We ran PBEsol on KRbCd<sub>2</sub>Ru<sub>2</sub>Cl<sub>12</sub> in No. 5 and found that its heat of formation is -1.1 eV/atom.
We ran HSE06 on Rb2LiAuH6 in I4/mmm (+0.5% uniaxial strain along [100]) (remark: doubtful: two programs disagree under PBEsol) and found that its average electron effective mass is 0.90 mₑ.
When Se2S in P21 is calculated with LDA (remark: doubtful: it relaxed to a cell whose proportions differ from the given one's by over 8%), the cell volume per atom is 23 Å3/atom.
In experiments on HgF (I4/mmm), the volume is 18.25 Å³/atom (diffraction). When mercurous fluoride in No. 139 is calculated with PET-OMat-S+D3(BJ) (machine-learned potential), the cell volume per atom is 19 Å3/atom.
We ran LDA on SrAuAs in No. 187 (ε<sub>biax</sub> = +2.4% in the (0001) plane) and found that its calculated VBM–CBM gap is 0.0 eV.
When HfSn2SSe5 in P3m1 is calculated with SCAN (remark: doubtful: it includes the strain energy of another functional's geometry), the heat of formation is -0.8 eV/atom.
When SnAu in R-3m is calculated with r2SCAN, the polycrystalline P-wave velocity is 2.929 km s⁻¹, the S-wave velocity of the polycrystalline material is 1.161 km s⁻¹ and the Debye characteristic temperature from elastic data is 138.2 K.
We ran HSE06 on Sc<sub>3</sub>Ni<sub>2</sub>Cu in No. 164 (ε<sub>biax</sub> = -2.4% in the (0001) plane, all other strains zero) and found that its calculated VBM–CBM gap is 0.0 eV.
We ran HSE06 on Mn<sub>2</sub>VS<sub>4</sub> in No. 12 and found that its highest spin moment of any atom is 3.845 μB.
We ran RPA@r2SCAN on GeSiO<sub>3</sub> in No. 221 and found that its heat of formation is -1.8 eV/atom.
We ran rSCAN on Ga<sub>3</sub>Al<sub>2</sub>P<sub>4</sub>Bi in No. 160 and found that its electronic density of states near the Fermi level (within about 0.2 eV) is 0.092 states/eV per atom.
When rutile vanadium dioxide in No. 136 (magnetic ordering: 90° spiral) is calculated with LDA, the highest spin moment of any atom is 0.173 μB and the total energy difference ΔE relative to the FM-initialised state is 19.17 meV per V atom.
We ran PBEsol on MgVF<sub>6</sub> in No. 12 (ε<sub>biax</sub> = +2% in the (100) plane) and found that its highest spin moment of any atom is 0.887 μB, its E<sub>strained</sub> − E<sub>unstrained</sub> is 2.650 meV/atom and its average in-plane normal stress (+ tensile, − compressive) is 1.512 GPa.
When Na<sub>2</sub>HgMnCl<sub>6</sub> in No. 146 is calculated with HSE06, the calculated VBM–CBM gap is 2.6 eV.
When LaYAl2O6 in Imm2 (at 3 GPa) is calculated with rev-vdW-DF2 (remark: doubtful), the orientationally averaged effective hole mass (harmonic average) is 1.036 mₑ.
When Ru<sub>3</sub>AgCu<sub>4</sub> in No. 10 (keeping the Co<sub>3</sub>AgCu<sub>4</sub> lattice) is calculated with r2SCAN, the electronic density of states near the Fermi level (within about 0.2 eV) is 0.843 states/eV per atom.
We ran SevenNet-0 (machine-learned potential) on BaMgAu in No. 189 (+3% [11-20] uniaxial strain) (remark: doubtful: it relaxed to a cell whose proportions differ from the given one's by over 8%) and found that its E<sub>strained</sub> − E<sub>unstrained</sub> is 0.617 meV/atom and its longitudinal stress in uniaxial tension (+) or compression (−) is 0.041 GPa.
We ran PBEsol on FePtPdCu in No. 119 and found that its net spin moment is 1.0 μ_B/atom.
When MnGa<sub>2</sub>SbO<sub>8</sub> in No. 65 (under an applied pressure of 5 GPa) is calculated with r2SCAN+rVV10, the net spin moment is 0.2 μ_B/atom.
When Cs<sub>2</sub>RhI<sub>5</sub> in No. 123 is calculated with SevenNet-0 (machine-learned potential), the isotropic shear modulus μ (Hill approximation) is 3.14 GPa, the Hill Young's modulus E<sub>H</sub> is 8.01 GPa, the C11 is 9.45 GPa, the C12 is 1.61 GPa, the C13 is 4.16 GPa and the C33 is 19.62 GPa.
We ran PBEsol on BaLaS<sub>2</sub>F in No. 129 and found that its heat of formation is -2.6 eV/atom.
We ran r2SCAN on Hf<sub>3</sub>Ti<sub>3</sub>CoSeS in No. 174 and found that its heat of formation is -0.8 eV/atom.
When Ca<sub>3</sub>Bi<sub>3</sub>As<sub>2</sub>PS<sub>3</sub> in No. 8 is calculated with r2SCAN+D3(BJ), the cell volume per atom is 25 Å3/atom.
When Sb<sub>4</sub>S<sub>3</sub> in No. 166 is calculated with r2SCAN+rVV10, the heat of formation is -0.2 eV/atom.
We ran HSE06 on CsVBr<sub>6</sub> in No. 216 and found that its calculated VBM–CBM gap is 1.4 eV.
We ran r2SCAN on HfVCr2N2 in Amm2 (on the lattice of HfVMo2N2) (remark: doubtful) and found that its electronic density of states near the Fermi level (within about 0.2 eV) is 0.784 states/eV per atom, its spin polarisation near the Fermi level is 26.04 % and its highest spin moment of any atom is 2.766 μB.
Measurements on unstrained CaCd2P2 (P-3m1) find a band gap of 1.58 eV (powder, photoluminescence). We ran PBE0@PBE on CaCd<sub>2</sub>P<sub>2</sub> in No. 164 (ε<sub>biax</sub> = -1% in the (0001) plane) and found that its calculated VBM–CBM gap is 2.4 eV.
We ran r2SCAN on TiCoSi in No. 62 (under an applied pressure of 8 GPa) and found that its cell volume per atom is 12 Å3/atom.
In experiments on K2ThCu2S4 (C2/m), the band gap is 2.17 eV (optical measurement). When K<sub>2</sub>ThCu<sub>2</sub>S<sub>4</sub> in No. 12 is calculated with HSE06, the calculated E<sub>g</sub> (direct) is 2.104 eV.
We ran r2SCAN on Ca4Ir2TiPtN4 in Fmmm and found that its cell volume per atom is 16 Å3/atom.
We ran r2SCAN on Mg<sub>4</sub>CuZnGa<sub>2</sub> in No. 166 and found that its calculated VBM–CBM gap is 0.0 eV.
When Nb<sub>3</sub>Ti<sub>2</sub>Se<sub>7</sub>Te<sub>3</sub> in No. 156 is calculated with rev-vdW-DF2, the heat of formation is -0.8 eV/atom.